Computed values

With revTPSS, we obtain for orthorhombic CaZrO3 in Pnma an elastic tensor component C$_{33}$ of 253 GPa, an elastic tensor component C$_{44}$ of 80.4 GPa and an elastic tensor component C$_{66}$ of 92.2 GPa.
As measured, WC (P-6m2) has a C33 of 972 GPa (single crystal) and a C44 of 328 GPa (single crystal). Calculations on hexagonal tungsten carbide with rev-vdW-DF2 yield an elastic tensor component C$_{33}$ of 957 GPa, an elastic tensor component C$_{44}$ of 308 GPa and an elastic tensor component C$_{66}$ of 237 GPa.
When CeRu2Si2 (I4/mmm) is measured, the C33 is 121.5 GPa (tetragonal ThCr2Si2-type, 300 K, elastic constants reported in earlier work). Calculations on CeRu2Si2 in I4/mmm with HSEsol yield an elastic tensor component C$_{33}$ of 192 GPa, an elastic tensor component C$_{44}$ of 82.5 GPa and an elastic tensor component C$_{66}$ of 136 GPa.
Experiment gives Y3Al5O12 (Ia-3d) a C44 of 115 GPa (ultrasonic velocities). Calculations on YAG (yttrium aluminum garnet) with DFT-PBEsol yield an elastic tensor component C$_{33}$ of 320 GPa, an elastic tensor component C$_{44}$ of 107 GPa and an elastic tensor component C$_{66}$ of 107 GPa.
When PbS (Fm-3m) is measured, the C44 is 25 GPa (galena, single crystal, 298 K). With BLYP, we obtain for galena (lead(II) sulfide) an elastic tensor component C$_{33}$ of 103 GPa, an elastic tensor component C$_{44}$ of 20.8 GPa and an elastic tensor component C$_{66}$ of 20.8 GPa.
As measured, CaWO4 (I41/a) has a C33 of 127 GPa (tetragonal, single crystal, 298 K), a C44 of 33.61 GPa (300 K, ultrasound velocities) and a C66 of 40.7 GPa (scheelite, single crystal, 298 K). With PBE0, we obtain for tetragonal calcium tungsten oxide (CaWO$_4$) in I4$_1$/a, No. 88 an elastic tensor component C$_{33}$ of 124 GPa, an elastic tensor component C$_{44}$ of 31.0 GPa and an elastic tensor component C$_{66}$ of 39.0 GPa.
With HSEsol, we obtain for trigonal magnesium bismuthide an elastic tensor component C$_{33}$ of 78.4 GPa, an elastic tensor component C$_{44}$ of 14.7 GPa and an elastic tensor component C$_{66}$ of 17.1 GPa.
Calculations on antiferroelectric orthorhombic lead hafnate with AM05 yield an elastic tensor component C$_{33}$ of 253 GPa, an elastic tensor component C$_{44}$ of 71.8 GPa and an elastic tensor component C$_{66}$ of 84.5 GPa.
Calculations on orthorhombic rubidium tetrachlorocuprate (Rb$_2$CuCl$_4$) in Cmce, No. 64 with DFT-PBE yield an elastic tensor component C$_{33}$ of 19.7 GPa, an elastic tensor component C$_{44}$ of 10.1 GPa and an elastic tensor component C$_{66}$ of 5.1 GPa.
With HSEsol, we obtain for half-Heusler GdPdBi an elastic tensor component C$_{33}$ of 151 GPa, an elastic tensor component C$_{44}$ of 46.7 GPa and an elastic tensor component C$_{66}$ of 46.7 GPa.
With SCAN, we obtain for sodalite-type Ca$_4$Al$_6$WO$_{16}$ in I-43m, No. 217 an elastic tensor component C$_{33}$ of 119 GPa, an elastic tensor component C$_{44}$ of 58.6 GPa and an elastic tensor component C$_{66}$ of 58.6 GPa.
When CuI (F-43m) is measured, the C44 is 18.2 GPa (sphalerite). Calculations on gamma-copper iodide in F-43m, No. 216 with r2SCAN+D4 yield an elastic tensor component C$_{33}$ of 58.2 GPa, an elastic tensor component C$_{44}$ of 22.9 GPa and an elastic tensor component C$_{66}$ of 22.9 GPa.
Calculations on sylvanite AgAuTe$_4$ with RPBE yield an elastic tensor component C$_{33}$ of 50.7 GPa, an elastic tensor component C$_{44}$ of 10.1 GPa and an elastic tensor component C$_{66}$ of 12.4 GPa.
In experiments on CsI (Pm-3m), the C44 is 6.29 GPa (CsCl type, single crystal, 298 K, adiabatic). Calculations on CsCl-type cesium iodide with r2SCAN+D4 yield an elastic tensor component C$_{33}$ of 25.1 GPa, an elastic tensor component C$_{44}$ of 7.3 GPa and an elastic tensor component C$_{66}$ of 7.3 GPa.
Experimentally, MoSi2 (I4/mmm) has a C33 of 514.5 GPa, a C44 of 207 GPa (C11b, single crystal, 0 K values) and a C66 of 193.6 GPa. With r2SCAN+D4, we obtain for α-molybdenum disilicide an elastic tensor component C$_{33}$ of 555 GPa, an elastic tensor component C$_{44}$ of 218 GPa and an elastic tensor component C$_{66}$ of 210 GPa.
With r2SCAN+D3, we obtain for Ta4AlC3 in P63/mmc an elastic tensor component C$_{33}$ of 403 GPa, an elastic tensor component C$_{44}$ of 191 GPa and an elastic tensor component C$_{66}$ of 154 GPa.
Calculations on monticellite (calcium magnesium orthosilicate) in Pnma, No. 62 with AM05 yield an elastic tensor component C$_{33}$ of 217 GPa, an elastic tensor component C$_{44}$ of 59.1 GPa and an elastic tensor component C$_{66}$ of 49.2 GPa.
Calculations on goslarite (ZnSO$_4$·7H$_2$O) with AM05 yield an elastic tensor component C$_{33}$ of 34.8 GPa, an elastic tensor component C$_{44}$ of 11.8 GPa and an elastic tensor component C$_{66}$ of 18.3 GPa.
Calculations on AlB2-type VB2 in P6/mmm with PBE0 yield an elastic tensor component C$_{33}$ of 585 GPa, an elastic tensor component C$_{44}$ of 252 GPa and an elastic tensor component C$_{66}$ of 314 GPa.
Experimentally, AgGaSe2 (I-42d) has a C33 of 70.7 GPa (inelastic neutron scattering), a C44 of 21.2 GPa (inelastic neutron scattering) and a C66 of 24.7 GPa (inelastic neutron scattering). With PBE+D3, we obtain for chalcopyrite AgGaSe2 in I-42d an elastic tensor component C$_{33}$ of 64.6 GPa, an elastic tensor component C$_{44}$ of 14.7 GPa and an elastic tensor component C$_{66}$ of 26.1 GPa.
Measurements on YS (Fm-3m) find a C44 of 30 GPa. With r2SCANh, we obtain for B1 yttrium monosulfide an elastic tensor component C$_{33}$ of 244 GPa, an elastic tensor component C$_{44}$ of 25.2 GPa and an elastic tensor component C$_{66}$ of 25.2 GPa.
Experiment gives Zr (P63/mmc) a C33 of 165 GPa (hcp, single crystal), a C44 of 32 GPa (hcp, single crystal, 298 K) and a C66 of 36 GPa (hexagonal, single crystal). Calculations on alpha-zirconium in P6$_3$/mmc, No. 194 with vdW-DF-cx yield an elastic tensor component C$_{33}$ of 174 GPa, an elastic tensor component C$_{44}$ of 22.7 GPa and an elastic tensor component C$_{66}$ of 40.9 GPa.
Calculations on monazite neodymium orthophosphate with DFT-PBEsol yield an elastic tensor component C$_{33}$ of 195 GPa, an elastic tensor component C$_{44}$ of 55.7 GPa and an elastic tensor component C$_{66}$ of 52.8 GPa.
With HSEsol, we obtain for monoclinic Mn$_2$Al$_3$Si$_3$O$_{11}$(OH)$_3$ in P2$_1$/m, No. 11 an elastic tensor component C$_{33}$ of 296 GPa, an elastic tensor component C$_{44}$ of 69.6 GPa and an elastic tensor component C$_{66}$ of 94.6 GPa.